Computed values

Compound & Symmetry & Case & Theory & Remark & Result & lab value \\
\hline
CrRhPd6 & P4/mmm & -1% biaxial strain in the (110) plane & r2SCAN meta-GGA & doubtful & density of states within about 0.4 eV of the Fermi level 1.334 states/eV per atom; largest spin moment on one atom 3.422 μB; energy relative to the unstrained cell 1.668 meV/atom; mean in-plane stress, positive in tension -1.796 GPa & - \\
Ta8Ru3Zn & P4/mmm & at 12 GPa & r2SCAN meta-GGA & - & density of states within about 0.4 eV of the Fermi level 0.675 states/eV per atom & - \\
NiTi & P-3 & +0.5% uniaxial strain along [0001] & HSE06 hybrid DFT & doubtful: the cell may not be fully relaxed & density of states within about 0.4 eV of the Fermi level 0.686 states/eV per atom; energy relative to the unstrained cell 0.241 meV/atom; uniaxial stress, positive in tension 0.487 GPa & - \\
Mg3NbO4 & Cmmm & - & DFT (PBEsol) & - & density of states within about 0.4 eV of the Fermi level 0.313 states/eV per atom; shear modulus (Hill average) 109.4 GPa; Young's modulus (Hill average) 272.2 GPa; Poisson's ratio (Hill average) 0.244; longitudinal speed of sound in a polycrystal 8.137 km/s; transverse speed of sound in a polycrystal 4.735 km/s & - \\
ordered Sc2Te0.25Se0.75 & I4mm & - & r2SCAN meta-GGA & - & density of states within about 0.4 eV of the Fermi level 0.753 states/eV per atom & - \\
Fe5Co6In & Immm & -1.6% equibiaxial strain in (001) & HISS & - & density of states within about 0.4 eV of the Fermi level 0.145 states/eV per atom; spin polarisation near the Fermi level 45.37 %; largest spin moment on one atom 3.318 μB & - \\
Zr5CrN6 & C2/m & - & optB86b-vdW & not the ground state & density of states within about 0.4 eV of the Fermi level 0.391 states/eV per atom; spin polarisation near the Fermi level 8.32 %; largest spin moment on one atom 2.373 μB & - \\
Ta2Ir12AlGa & I4/mmm & - & DFT (PBEsol) & - & density of states within about 0.4 eV of the Fermi level 0.732 states/eV per atom & - \\
BaFePtO6 & P-31c & alternating spin-up and spin-down (0001) planes & r2SCAN meta-GGA & doubtful: the cells may be in different spin or electronic states, so their differences needn't come from the stated change & density of states within about 0.4 eV of the Fermi level 0.409 states/eV per atom; spin polarisation near the Fermi level -41.69 %; energy relative to the ferromagnetic start -23.91 meV per Fe atom & - \\
MnCr6Al6 & Immm & - & SCAN & - & density of states within about 0.4 eV of the Fermi level 0.650 states/eV per atom; largest spin moment on one atom 3.824 μB & - \\
BaPtBiO6 & P-31c & - & r2SCAN meta-GGA & doubtful: the average over energy may be far from the value at the Fermi level itself, and can even change the other way & density of states within about 0.4 eV of the Fermi level 0.638 states/eV per atom & - \\
LiNbIrAl & P-42m & -1.6% biaxial strain in the (100) plane & HSEsol & - & density of states within about 0.4 eV of the Fermi level 0.103 states/eV per atom; energy relative to the unstrained cell 6.679 meV/atom; mean in-plane stress, positive in tension -4.694 GPa & - \\
Cd5NiO6 & P31m & - & HSE06 hybrid DFT & doubtful: the run may have ended in a false, metastable or unconverged electronic or spin state & density of states within about 0.4 eV of the Fermi level 0.162 states/eV per atom; spin polarisation near the Fermi level -77.42 %; largest spin moment on one atom 1.799 μB & - \\
TaHf5O12 & C2/m & in the TaTi5O12 lattice & DFT (PBEsol) & - & density of states within about 0.4 eV of the Fermi level 0.230 states/eV per atom & - \\
PtNi3 & I4/mmm & ferromagnetic & DFT (PBEsol) & - & density of states within about 0.4 eV of the Fermi level 1.498 states/eV per atom; spin polarisation near the Fermi level -48.80 %; largest spin moment on one atom 0.659 μB & - \\
TaSn3S3Se5 & Pm & - & rev-vdW-DF2 & doubtful: the average over energy may be far from the value at the Fermi level itself, and can even change the other way & density of states within about 0.4 eV of the Fermi level 0.218 states/eV per atom & - \\
Zr2TiV6Mn3 & Immm & - & TASK & - & density of states within about 0.4 eV of the Fermi level 0.953 states/eV per atom & - \\
NbWRh6 & P-3m1 & - & DFT (PBEsol) & - & density of states within about 0.4 eV of the Fermi level 0.646 states/eV per atom & - \\
Co2AgCu & Pmma & - & DFT (PBEsol) & - & density of states within about 0.4 eV of the Fermi level 0.829 states/eV per atom; spin polarisation near the Fermi level -53.82 %; largest spin moment on one atom 1.600 μB; energy relative to the P4mm order 0.826 meV/atom & - \\
Nb3MoSe2Te6 & P3m1 & -0.5% strain applied along the [1-100] axis & r2SCAN-L & - & density of states within about 0.4 eV of the Fermi level 0.676 states/eV per atom & - \\
Ag9NTe3 & Pm-3m & - & r2SCAN meta-GGA & - & density of states within about 0.4 eV of the Fermi level 0.202 states/eV per atom; shear modulus (Hill average) 10.18 GPa; Young's modulus (Hill average) 29.10 GPa; elastic constant C11 75.01 GPa; elastic constant C12 65.11 GPa; elastic constant C44 16.43 GPa & - \\
ferberite (ferrous tungstate) & P2/c & +2.25% equibiaxial strain in (001) & optB88-vdW & - & density of states within about 0.4 eV of the Fermi level 0.494 states/eV per atom; spin polarisation near the Fermi level -99.80 %; largest spin moment on one atom 3.576 μB; energy relative to the unstrained cell 8.530 meV/atom; mean in-plane stress, positive in tension 5.442 GPa & unstrained FeWO4 (P2/c): ordered moment = 4.75 μB (for Fe, 30 K, neutron powder diffraction) \\
PdNi6Au2In3 & P3m1 & - & r2SCAN meta-GGA & - & density of states within about 0.4 eV of the Fermi level 0.784 states/eV per atom & - \\
TiSn2NbSe8 & P3m1 & - & BEEF-vdW & - & density of states within about 0.4 eV of the Fermi level 0.352 states/eV per atom & - \\